First-principles data

Within DFT (LDA), fct CoPt is found to have a density of states within about 0.4 eV of the Fermi level of 1.251 states/eV per atom, a spin polarisation near the Fermi level of -47.20 %, a largest spin moment on one atom of 1.772 μB, a magnetocrystalline anisotropy (positive for an easy axis) of 0.842 meV/atom, a magnetocrystalline anisotropy per volume (positive for an easy axis) of 10.45 MJ/m³ and an orbital moment of the most magnetic element of 0.096 μB. In the lab, it shows an ordered moment of 1.7 μB (for Co, on a powder) and a magnetic anisotropy constant of 4.9 MJ/m³.
A (10-10) film of Ba2YS3 (about 14 Å thick (on the ordered crystal's own axes), with Sr for the outermost Ba) was studied in DFT-PBEsol, where its theoretical band gap equals 0.00 eV.